How well do first-principles methods describe Ba3ZnSb2O9 (P63/mmc)?

Lattice constant a. Experiment gives 5.857 Å (6-layer polytype, 295 K, powder X-ray diffraction) and 5.854 Å (diffraction). Calculations give 5.797 Å with HSE06+D3, 5.852 Å with r²SCANh, 5.922 Å with PBE, 5.873 Å with PBE+D3, 5.861 Å with PBE0, 5.933 Å with B3LYP, 5.865 Å with r2SCAN, 5.863 Å with HSE06, 5.839 Å with r²SCAN+rVV10, 5.996 Å with RPBE, 5.767 Å with LDA, 5.848 Å with r²SCAN+D4, 5.841 Å with r²SCAN+D3 and 5.831 Å with PBEsol.

Volume. Experiment gives 14.29 Å³/atom (diffraction). Calculations give 15.43 Å³/atom with RPBE, 14.37 Å³/atom with PBE0, 14.87 Å³/atom with PBE, 14.91 Å³/atom with B3LYP, 15.48 Å³/atom with BLYP, 14.39 Å³/atom with HSE06, 13.73 Å³/atom with LDA, 14.2 Å³/atom with PBEsol, 14.13 Å³/atom with r²SCAN0, 14.22 Å³/atom with r²SCAN+D3, 14.28 Å³/atom with r²SCANh, 14.21 Å³/atom with r²SCAN+rVV10, 13.94 Å³/atom with HSEsol and 14.39 Å³/atom with r2SCAN.

Lattice constant c. Experiment gives 14.459 Å (6-layer polytype, 295 K, powder X-ray diffraction). Calculations give 14.69 Å with PBE, 14.43 Å with r²SCAN+rVV10, 14.49 Å with r2SCAN, 14.87 Å with BLYP, 14.35 Å with HSE06+D3, 14.49 Å with PBE0, 14.58 Å with revPBE+D3, 14.67 Å with B3LYP, 14.5 Å with HSE06, 14.87 Å with RPBE, 14.56 Å with PBE+D3, 14.47 Å with PBEsol, 14.82 Å with revPBE and 14.3 Å with LDA.

Static dielectric constant. Experiment gives 13 (ceramic, at 7.7 GHz). Calculations give 18.7 with r²SCAN+D3, 19.2 with r²SCAN+D4, 19 with r²SCANh, 22.2 with PBE0, 18.1 with r²SCAN0, 19.8 with r2SCAN, 22.8 with HSE06, 19 with HSE06+D3, 21.6 with LDA, 18.4 with r²SCAN+rVV10 and 20.4 with HSEsol.